Calculated properties

Within B3LYP+D3(BJ), ordered Sc0.8In0.2N (space group C2/m, #12) is found to have a calculated lowest direct bandgap of 2.812 eV.
Within DFT (PBEsol), the (100) surface plane of ZnMg5O6 (space group C2/m, #12) (film thickness 12.7 Å) is found to have a calculated lowest direct bandgap of 3.364 eV.
Within HSE03, HfZrSe4 (space group P21/m) is found to have a calculated lowest direct bandgap of 0.795 eV.
Within HSE06@PBE, the (11-20) surface plane of lanthanum oxyselenide (space group P-3m1, #164) (film thickness 4.0 Å) is found to have a calculated lowest direct bandgap of 3.724 eV.
The (100) surface of Cd2ZnS3 (space group C2) (18.0 Å film) was studied in DFT (PBEsol), where its calculated lowest direct bandgap equals 1.540 eV.
As measured, bulk HfO2 (monoclinic, P21/c) has a smallest direct gap of 5.61 eV (powder, 300 K, diffuse reflectance). The (110) surface plane of rutile hafnia (film thickness 13.8 Å) was studied in HSE06 hybrid DFT, where its calculated lowest direct bandgap equals 5.476 eV.
In experiments on SrS (Fm-3m), the smallest direct gap is 4.83 eV (NaCl type, single crystal, 2 K, direct gap at X point). Within RPBE, rock-salt SrS (space group Fm-3m) is found to have a calculated lowest direct bandgap of 3.098 eV.
A two-dimensional crystal of ordered W0.5Mo0.5O3 (space group Pm, #6) (2-layer-thick film) was studied in HSE06@PBE, where its calculated lowest direct bandgap equals 3.198 eV.
Within HSE06 hybrid DFT, the (010) surface plane of ScKBr4 (space group Cmmm, #65) (film thickness 15.9 Å) is found to have a calculated lowest direct bandgap of 3.617 eV.
When bulk SiO2 (P42/mnm) is measured, the optical gap is 8.75 eV (single crystal, 290 K, optical absorption threshold). The (001) surface plane of α-cristobalite silica (space group P43212, #96) (film thickness 8.8 Å) was studied in DFT (PBEsol), where its calculated lowest direct bandgap equals 3.652 eV.
In experiments on bulk AlP (F-43m), the smallest direct gap is 3.62 eV. The (110) surface of zinc-blende AlP (space group F-43m) (9.7 Å film) was studied in HSE06 hybrid DFT, where its calculated lowest direct bandgap equals 1.952 eV.
When MgSiN2 (Pna21) is measured, the smallest direct gap is 6.35 eV (film, optical transmittance). The (11-20) surface of MgSiN2 (space group P3m1) (6.2 Å film) was studied in PBE0@PBE, where its calculated lowest direct bandgap equals 3.859 eV.
Experiment gives bulk HgTe (F-43m) a band gap of 0.0 eV (300 K). The (10-10) surface of HgTe (space group P3221) (11.0 Å film) was studied in DFT (PBE), where its calculated lowest direct bandgap equals 0.903 eV.
The (10-10) surface of MgZn5O6 (space group P31m) (4.9 Å film) was studied in HSE06@PBE, where its calculated lowest direct bandgap equals 3.575 eV.
In the lab, InSe (P-6m2) shows a band gap of 1.31 eV (4 K, near-band-edge photoluminescence peak). ε-indium monoselenide was studied in PBE+D3, where its calculated lowest direct bandgap equals 0.259 eV.
Within HSE06 hybrid DFT, Al2SeS (space group P63mc) is found to have a calculated lowest direct bandgap of 3.148 eV.
The (010) surface plane of TiSiN2O (space group Cc, #9) (film thickness 11.6 Å) was studied in TPSS, where its calculated lowest direct bandgap equals 1.935 eV.
Within HSE06 hybrid DFT, the (010) surface plane of ordered Ta0.5Nb0.5P (space group Pc, #7) (film thickness 14.1 Å) (remark: doubtful: the step to a band edge, which was taken from another method's bands, may not hold here) is found to have a calculated lowest direct bandgap of 0.389 eV.
Within rVV10, a sheet of InGaSe2 (space group R3m) (1 layer) is found to have a calculated lowest direct bandgap of 1.372 eV.
Measurements on Bi2Se3 (R-3m) find a band gap of 0.27 eV (tetradymite, 298 K). rhombohedral Bi2Se3 (space group R-3m) was studied in r2SCAN meta-GGA, where its calculated lowest direct bandgap equals 0.410 eV.
Within DFT (PBE), the (111) surface plane of cubic rubidium selenide (film thickness 4.6 Å) is found to have a calculated lowest direct bandgap of 1.812 eV.
Experimentally, BP (F-43m) has a smallest direct gap of 4.25 eV (film, photo- and electroreflectance). wurtzite BP (space group P63mc) was studied in HSEsol, where its calculated lowest direct bandgap equals 3.603 eV.
Measurements on bulk GeO2 (rutile, P42/mnm) find a band gap of 4.68 eV (10 K, optical absorption). The (101) surface plane of argutite (germania) (film thickness 9.7 Å) was studied in r2SCAN meta-GGA, where its calculated lowest direct bandgap equals 2.329 eV.
Within DFT (PBEsol), the (11-20) surface plane of SnPbSeTe (space group R3m, #160) (film thickness 6.6 Å) is found to have a calculated lowest direct bandgap of 0.595 eV.